First-principles data

| formula | symmetry | system | experiment | method | remark | result |
|---|---|---|---|---|---|---|
| Sr$_{3}$Fe$_{3}$TaSi$_{2}$O$_{14}$ | P321, no. 150 | - | - | r²SCAN+U, with HSE06's ε∞ | - | ε(0) 20 |
| GaTa$_{4}$Te$_{4}$Se$_{4}$ | F$\bar{4}$3m, no. 216 | wavelength: 633, thickness: 10 | - | r²SCAN+rVV10, for the best-conducting or the mean polarisation | - | ħω_p of the lowest plasmon (most conductive polarisation or polarisation average) 0.38 eV |
| Y3ScO6 | R3 | temperature: 600, bands: hse06, carriers: holes, doping: 19 | - | AMSET without the carriers' screening of phonons (r²SCAN's bands fitted to HSE06's, with spin-orbit coupling) | - | ratio of POP to total scattering rate for holes in the pristine crystal at T = 600 K 71 %; polar optical phonon scattering rate of holes in the pure crystal at 600 K 226.8 per ps; AMSET electrical conductivity at 600 K for a hole concentration of 10¹⁹ cm⁻³ 1 S/cm; AMSET thermopower at 600 K for 10¹⁹ cm⁻³ hole doping 646 μV K⁻¹ |
| GeAs$_{4}$O$_{12}$ | Pbcn, no. 60 | - | - | r2SCAN | - | E$_{form}$ -1.3 eV/atom |
| As4 Ba1 Th3 | No. 194 | - | - | r²SCAN+rVV10 | - | E$_{form}$ -1.6 eV/atom |
| Ge3As2P | C2/m | temperature: 300 | - | HSE06+D3 | - | highest principal lattice thermal conductivity at 300 K from the Peierls–Boltzmann equation with the HSE06 hybrid functional 28.41 W m⁻¹ K⁻¹; isotopically pure mean κ$_{L}$ at 300 K (HSE06, BTE) 16.44 W m⁻¹ K⁻¹; HSE06-BTE ratio of four-phonon to total scattering for heat-conducting modes at T = 300 K 5.0 %; thermal-conductivity-weighted median phonon mean free path at 300 K from HSE06 BTE calculations 79.1 nm; κ$_{L}$ along a at 300 K (HSE06, BTE) 7.16 W m⁻¹ K⁻¹; lattice thermal conductivity κ$_{b}$ at 300 K from HSE06 BTE calculations 28.41 W m⁻¹ K⁻¹ |
| zincblende germanium carbide(311) surface | F$\bar{4}$3m, no. 216 | - | - | r2SCAN | may be polar | surface energy γ 2.7 J m-2 |
| olivine MnFeSiO$_{4}$ | - | - | - | Boltzmann equation in r²SCAN+U | - | wave-like tunneling fraction of the lattice thermal conductivity at 300 K from the Boltzmann transport equation with r2SCAN+U 14.00 %; average frequency-normalised phonon broadening at 300 K from r2SCAN+U Boltzmann transport calculations 3.20 % |
| Dy1 Rh2 Si2 (112) surface | No. 129 | - | - | r2SCAN | - | surface energy γ 1.6 J m-2 |
| TlCrO$_{3}$ | Pnma, no. 62 | - | - | r²SCAN+U+rVV10 | with a line 82% as strong at 390 cm⁻¹ | ν (strongest IR line) 430 1/cm |
| Fe$_{3}$Co$_{4}$Ga | R$\bar{3}$m, no. 166 | - | - | r2SCAN | - | volumetric mass density 8.59 g/cm3; signed distance to the hull of all other phases (positive above) -3 meV per atom; cohesive energy 4.70 eV/atom; density of states at the Fermi level 0.15 per eV per atom |
| KBa$_{4}$Bi$_{3}$O | I4/mcm, no. 140 | - | - | r2SCAN | - | E$_{form}$ -1.5 eV/atom |
| chalcopyrite ZnGeAs2 | I-42d | - | volume 22.40 Å³/atom (diffraction) | first-order quasi-harmonic phonons in HSE06 (with r²SCAN's k-mesh correction) | - | HSE06 volume at 300 K including vibrational effects 22.94 A^3/atom; absolute ratio of negative- to positive-Grüneisen mode contributions to thermal expansion at 300 K (HSE06) 7 % |
| NiPdF$_{6}$ | R$\bar{3}$, no. 148 | wavelength: 589 | - | HSE06 | - | real part of the complex refractive index at 589 nm from HSE06 bands 1.95; HSE06 birefringence at 589 nm 0.043 |
| Mn$_{3}$Ni | P6$_{3}$/mmc, no. 194 | - | - | r2SCAN | - | shear modulus G 65 GPa; Young's modulus 164 GPa |
| Zn3Se2S | Cc | - | - | r2SCAN | - | lattice thermal conductivity along the most conductive direction at 300 K (BTE, r2SCAN) 15.57 W m⁻¹ K⁻¹ |